Simulation summary

cubic GeF4 (I-43m), at 3 GPa by CHGNet 0.3.0+D3(BJ) (machine-learned potential) -> volume 13.8 Å³ per atom; vs measured: GeF4 (I-43m) at ambient pressure: volume = 16.50 Å³/atom (diffraction)
rhombohedral BiSc2LiO6 (R3), R3 order with 25% unlike pairs by RPA@r2SCAN -> energy relative to the R3 order with 100% unlike pairs -11.80 meV/atom
rhombohedral AuLiH2 (R-3m) by QSGW -> calculated smallest direct gap 1.631 eV
IrSnS4 (P2/m) by HSE06+D3(BJ) -> density of states within about 0.2 eV of the Fermi level 0.249 states/eV per atom
3R-NbS2, at 4 GPa by vdW-DF-cx -> density of states within about 0.2 eV of the Fermi level 0.881 states/eV per atom, mean Fermi velocity 2.555 10⁵ m/s
trigonal IrRbPO6 (P312) by HSE06 -> magnetic moment 0.11 μB per atom
CdZnTe2 (P-4m2) by HSE06 -> onset of strong absorption (10 per μm) 3.026 eV, reflectance at 589 nm 24.66 %, refractive index at 589 nm 2.967, extinction coefficient at 589 nm 0.120, refractive index at 193 nm 1.953, extinction coefficient at 193 nm 1.861
cubic Ni7Re (Fm-3m) by TM -> magnetic moment 0.34 μB per atom
Ni2Ag2Cu3Al3 (Cm), at 3 GPa by PET-OMat-S (machine-learned potential) -> volume 13.8 Å³ per atom
Cd2FeO3Cl (P4/nmm) by rev-vdW-DF2 -> density of states within about 0.4 eV of the Fermi level 0.473 states/eV per atom, spin polarisation near the Fermi level -67.33 %, largest spin moment on one atom 3.377 μB
tetragonal NiAg3 (P4/mmm) by MS-B86bl -> density of states within about 0.2 eV of the Fermi level 0.622 states/eV per atom, mean Fermi velocity 4.887 10⁵ m/s
minrecordite ZnCaC2O6 by PBEsol (remark: without LO-TO splitting) -> highest zone-center phonon 1410 cm⁻¹